DFT results

| Crystal | Space group | System | Method | Remark | Result | experimental value |
|---|---|---|---|---|---|---|
| MgRhSi2 | P21/m | - | r2SCAN-L | - | DOS within ~0.2 eV of E_F 0.335 states/eV per atom | - |
| orthorhombic CdPb3SSe3 | Amm2 | chemically ordered, Amm2 | DFT-HSE06 | - | calculated band gap E_g 0.8 eV | - |
| Mg4Hg2SeTe5 | Cm | - | MACE-MPA-0 (machine-learned potential) | - | cell volume per atom 34 A^3/atom | - |
| cubic niobium(IV) oxide (NbO2) | Fm-3m | - | DFT-r2SCAN | - | cell volume per atom 10 A^3/atom | NbO2 (I41/a): volume = 11.68 Å³/atom (diffraction) |
| orthorhombic SnGe6Se3S2Te2 | Imm2 | - | DFT-r2SCAN | - | cell volume per atom 25 A^3/atom | - |
| monoclinic C4F12O5Sb2 | C2/c | at 1 GPa | rVV10 | without LO-TO splitting | highest optical phonon frequency at Γ 1577 cm^-1 | - |
| orthorhombic Ca2CdPSb | Cmc21 | uniaxial strain ∥ [100]: +1% | DFT-PBEsol | doubtful | conduction-band effective mass 0.17 m₀ | - |
| rhombohedral Ru3Co2Al5 | R-3m | at 6 GPa | DFT-PBEsol | - | DOS within ~0.2 eV of E_F 0.645 states/eV per atom | - |
| trigonal Na3Li3Zn2NiO6 | P31m | - | vdW-DF2 | - | magnetization M 0.1 μ_B/atom | - |
| tetragonal Mn3Fe7Ni2Pd2 | P4mm | - | SevenNet-0 (machine-learned potential) | - | heat of formation 0.0 eV per atom | - |
| orthorhombic Pb3SnS4 | Cmmm | - | DFT-r2SCAN | - | energy measured from that of the C2/m ordering with an unlike-pair fraction of 42% 0.597 meV per atom | - |
| orthorhombic FeIrN4 | P21212 | - | DFT-r2SCAN | - | calculated band gap E_g 0.0 eV | - |
| Sr3MgFe2O9 | P-3m1 | on the lattice of Ba3MgFe2O9 | DFT-PBEsol | - | calculated band gap E_g 0.3 eV | - |
| La2YCu3O6 | C2/m | - | DFT-PBEsol | doubtful | directional harmonic mean hole mass ⟨1/m_h*⟩⁻¹ 1.853 m₀ | - |
| trigonal Ga5B3N7P | P3m1 | - | r2SCAN+rVV10 | doubtful | c 22.82 Å | - |
| β-UCdO4 | - | - | DFT-r2SCAN | - | cell volume per atom 14 A^3/atom | volume = 14.09 Å³/atom (diffraction) |
| Hg4Se3S | Pm | - | PET-MAD-S 1.6+D3(BJ) (machine-learned potential) | - | cell volume per atom 27 A^3/atom | - |
| cubic Ca2Pt | Fm-3m | - | SevenNet-l3i5 (machine-learned potential) | - | lowest zone-centre optic mode frequency (negative when imaginary) 98.62 cm^-1 | - |
| V3PbC | Cmcm | - | DFT (LDA) | - | DOS within ~0.2 eV of E_F 0.704 states/eV per atom | - |
| BS | P63mc | - | SevenNet-l3i5 (machine-learned potential) | doubtful: it includes the strain energy of another functional's geometry | heat of formation 0.5 eV per atom | - |
| cubic baria (BaO) | Pm-3m | at the lattice parameters of SrO | DFT (LDA) | - | conduction-band effective mass 0.38 m₀ | unstrained BaO (phase not stated): electron mass = 0.59 m_e (600 K, Hall mobility) |
| CoNiPt2 | Pmmm | Pmmm order with 17% unlike pairs | BEEF-vdW | - | magnetization M 0.8 μ_B/atom | - |
| monoclinic MoMn3B4 | Pm | - | PET-OMat-S (machine-learned potential) | - | cell volume per atom 9 A^3/atom | - |
| Ti2CSb | P63/mmc | - | r2SCAN+SOC | - | DOS within ~0.2 eV of E_F 0.656 states/eV per atom | - |